Computed values

monoclinic CuGaSSe (No. 9), V_Se^× defect, under +0.75% of biaxial strain in the (001) plane ({001} on the underlying tetragonal axes), 32-atom cell
functional: GGA-PBE
calculated largest eigenvalue gap in the neighborhood of the Fermi level: 0.572 eV
calculated energy of the lowest unoccupied state relative to the highest occupied state: 0.572 eV
lab value: undoped CuGaSSe (I-42d): band gap = 2.08 eV (experimental value quoted from Samanta)

monoclinic CdZn3Te4 (No. 6)
functional: r²SCAN
calculated largest eigenvalue gap in the neighborhood of the Fermi level: 1.495 eV
calculated energy of the lowest unoccupied state relative to the highest occupied state: 1.495 eV

orthorhombic InGaAlAs3 (No. 44)
functional: PBE0
calculated largest eigenvalue gap in the neighborhood of the Fermi level: 1.946 eV
calculated energy of the lowest unoccupied state relative to the highest occupied state: 1.946 eV

rhombohedral GeSb2Te4 (GST124) (No. 160)
functional: r²SCANh
calculated largest eigenvalue gap in the neighborhood of the Fermi level: 0.604 eV
calculated energy of the lowest unoccupied state relative to the highest occupied state: 0.604 eV

MoTe4Br, V_Te^× defect (site 1 of 4) in a sheet, 36-atom cell
functional: HSE06@PBE
calculated largest eigenvalue gap in the neighborhood of the Fermi level: 1.348 eV
calculated energy of the lowest unoccupied state relative to the highest occupied state: 1.348 eV

scheelite hafnium germanate
functional: HSE06@PBE
calculated largest eigenvalue gap in the neighborhood of the Fermi level: 5.988 eV
calculated energy of the lowest unoccupied state relative to the highest occupied state: 5.988 eV

tetragonal LaSi2TaO8 (No. 119), Sb_Si defect (site 1 of 2), 25% Sb
functional: HSE
calculated largest eigenvalue gap in the neighborhood of the Fermi level: 1.024 eV
calculated energy of the lowest unoccupied state relative to the highest occupied state: 0.000 eV

trigonal MgCdTe2 (No. 156), Cd_Mg^× defect, 36-atom cell
functional: HSE06@PBE
calculated largest eigenvalue gap in the neighborhood of the Fermi level: 2.138 eV
calculated energy of the lowest unoccupied state relative to the highest occupied state: 2.138 eV

tetragonal Sc2GaAlN4 (No. 82), Pb_Sc defect (site 2 of 2), 25% Pb
functional: HSE03
calculated largest eigenvalue gap in the neighborhood of the Fermi level: 1.842 eV
calculated energy of the lowest unoccupied state relative to the highest occupied state: 0.000 eV

orthorhombic TiSiO4 (titanium orthosilicate) (No. 65)
functional: HSE03
calculated largest eigenvalue gap in the neighborhood of the Fermi level: 2.308 eV
calculated energy of the lowest unoccupied state relative to the highest occupied state: 2.308 eV

trigonal Sc2Ge2Te5 (No. 164), H_i^× defect, 36-atom cell
functional: HSE
calculated largest eigenvalue gap in the neighborhood of the Fermi level: 0.890 eV
calculated energy of the lowest unoccupied state relative to the highest occupied state: 0.890 eV
net spin magnetisation per cell: 1 μ_B
max. atomic spin moment m_s: 0.305 μ_B

alpha-quartz GeO2 (P3221)
functional: GGA-PBE
calculated largest eigenvalue gap in the neighborhood of the Fermi level: 3.440 eV
calculated energy of the lowest unoccupied state relative to the highest occupied state: 3.440 eV
lab value: band gap = 6.6 eV (hexagonal, quartz type)

trigonal WMoS3Se (No. 156), V_Se^× defect, 24-atom cell
functional: PBE0@PBE
calculated largest eigenvalue gap in the neighborhood of the Fermi level: 1.690 eV
calculated energy of the lowest unoccupied state relative to the highest occupied state: 1.690 eV

trigonal Zn6S4SeTe (No. 156), V_Zn^× defect (site 3 of 6), 36-atom cell
functional: GGA-PBE
remark: doubtful
calculated largest eigenvalue gap in the neighborhood of the Fermi level: 1.142 eV

Al6Sb5As (Pm)
functional: r²SCAN+D4
calculated largest eigenvalue gap in the neighborhood of the Fermi level: 1.079 eV
calculated energy of the lowest unoccupied state relative to the highest occupied state: 1.079 eV

rhombohedral In3GaO6 (No. 146), Sn_In defect (site 2 of 3), 1 in 12
functional: PBE+D3
calculated largest eigenvalue gap in the neighborhood of the Fermi level: 1.168 eV
calculated energy of the lowest unoccupied state relative to the highest occupied state: 0.000 eV

monoclinic Na2Cu2TeO6 (No. 12)
functional: GGA-PBEsol
calculated largest eigenvalue gap in the neighborhood of the Fermi level: 0.751 eV
calculated energy of the lowest unoccupied state relative to the highest occupied state: 0.751 eV

monoclinic Ge3Si3N8 (No. 5)
functional: PBE+D2
calculated largest eigenvalue gap in the neighborhood of the Fermi level: 3.002 eV
calculated energy of the lowest unoccupied state relative to the highest occupied state: 3.002 eV

cubic perovskite cesium cadmium fluoride, Ba_Cs defect, 1 in 8
functional: GGA-PBE
calculated largest eigenvalue gap in the neighborhood of the Fermi level: 3.144 eV
calculated energy of the lowest unoccupied state relative to the highest occupied state: 0.000 eV

monoclinic Mg2Zn3O5 (No. 8)
functional: LDA
calculated largest eigenvalue gap in the neighborhood of the Fermi level: 1.549 eV
calculated energy of the lowest unoccupied state relative to the highest occupied state: 1.549 eV
lab value: Zn0.6Mg0.4O (alloy, wurtzite, P63mc): optical gap = 4.35 eV (film, 298 K, approximate, excitonic absorption edge, barrier layers, optical transmittance)

MgInAlO4 (Imma), neutral O vacancy (next to 2 Al, 1 In and 1 Mg), 28-atom cell
functional: HSE06@PBE
calculated largest eigenvalue gap in the neighborhood of the Fermi level: 2.946 eV
calculated energy of the lowest unoccupied state relative to the highest occupied state: 2.946 eV

monoclinic ZrHf2N4 (No. 6), Zr_Hf^× defect (site 4 of 4), 28-atom cell
functional: r²SCAN+D3(BJ)
calculated largest eigenvalue gap in the neighborhood of the Fermi level: 2.607 eV
calculated energy of the lowest unoccupied state relative to the highest occupied state: 2.607 eV

GeSb2Se4, As_Se defect (site 4 of 4) in a sheet, 1 in 16
functional: r²SCAN+rVV10
calculated largest eigenvalue gap in the neighborhood of the Fermi level: 0.560 eV
calculated energy of the lowest unoccupied state relative to the highest occupied state: 0.000 eV

Ga3AlO6 (R3)
functional: HSE06@PBE
calculated largest eigenvalue gap in the neighborhood of the Fermi level: 4.666 eV
calculated energy of the lowest unoccupied state relative to the highest occupied state: 4.666 eV
lab value: Al0.5Ga1.5O3 (alloy, monoclinic beta, C2/m): band gap = 5.15 eV (film, XPS energy loss onset)

HfSSe, sheet
functional: GGA-PBEsol
calculated largest eigenvalue gap in the neighborhood of the Fermi level: 0.594 eV
calculated energy of the lowest unoccupied state relative to the highest occupied state: 0.594 eV

hexagonal WMoTe4 (No. 187), As_Te defect (next to 3 W), 1 in 16
functional: RPBE
calculated largest eigenvalue gap in the neighborhood of the Fermi level: 0.508 eV
calculated energy of the lowest unoccupied state relative to the highest occupied state: 0.000 eV

Ca2Ge (I4/mmm), neutral Ca vacancy, under +1.5% of biaxial strain in the (001) plane, 24-atom cell
functional: GGA-PBE
calculated largest eigenvalue gap in the neighborhood of the Fermi level: 0.379 eV
calculated energy of the lowest unoccupied state relative to the highest occupied state: 0.000 eV

tetragonal ZrSeF2 (No. 123), Nb_Zr defect, 1 in 8
functional: HSE
remark: doubtful
calculated largest eigenvalue gap in the neighborhood of the Fermi level: 0.920 eV

rhombohedral MgZnSe2 (No. 160)
functional: GGA-PBE
calculated largest eigenvalue gap in the neighborhood of the Fermi level: 1.541 eV
calculated energy of the lowest unoccupied state relative to the highest occupied state: 1.541 eV

tetragonal AlPS2Se2 (No. 81), V_P^× defect, 24-atom cell
functional: PBEsol+D3
calculated largest eigenvalue gap in the neighborhood of the Fermi level: 1.312 eV
calculated energy of the lowest unoccupied state relative to the highest occupied state: 0.000 eV

orthorhombic LaTiNO2 (No. 24), Y_La defect, 1 in 6
functional: mBJ
calculated largest eigenvalue gap in the neighborhood of the Fermi level: 2.182 eV
calculated energy of the lowest unoccupied state relative to the highest occupied state: 2.182 eV

orthorhombic Hf2ZrTiO8 (No. 25), N_O defect (site 6 of 8), 6.25% N
functional: r²SCANh
remark: doubtful
calculated largest eigenvalue gap in the neighborhood of the Fermi level: 2.039 eV